In₅NP₃As (Cc), Cc configuration, 47% heteroatomic pairs | GFN1-xTB (tight binding) | volume per atom: 24.6 Å³ per atom
Sc₃GaO₆ (R3) | DFT-PBEsol | me*: 1.74 m0
Pb₃Si₅ (Pmm2), -0.5% axial strain in the [100] direction | DFT-r2SCAN | lattice parameter along the a axis: 4.038 Å | unit-cell parameter b: 4.244 Å | unit cell dimension c: 12.51 Å | ρ_calc: 5.900 g/cm^3 | mean NN distance: 2.500 Å | smallest first-neighbour distance of silicon: 2.391 Å
La₃FeAl₂O₉ (P4/mmm), external pressure of 8 GPa | DFT-PBE | density of states within about 0.4 eV of the Fermi energy: 0.179 states/eV per atom | DOS spin polarization near EF: -60.54 %
Ga₂PSb (R3m), external pressure of 8 GPa | DFT-r2SCAN | volume per atom: 22.1 Å³ per atom
rutile SnO2 (P42/mnm), -3% biaxial strain in the (001) plane | DFT-PBE (remark: without LO-TO splitting) | highest-frequency Γ mode without LO–TO splitting: 757 1/cm; vs experiment: unstrained SnO2 (P42/mnm): highest zone-centre phonon 781 cm⁻¹ (Raman)
ZrTeO₄ (Cmmm) | DFT-PBE (remark: without LO-TO splitting) | highest-frequency Γ mode without LO–TO splitting: 659 1/cm
GaAlNP (P3m1) | SevenNet-l3i5 (machine-learned potential) (remark: without LO-TO splitting) | highest-frequency Γ mode without LO–TO splitting: 640 1/cm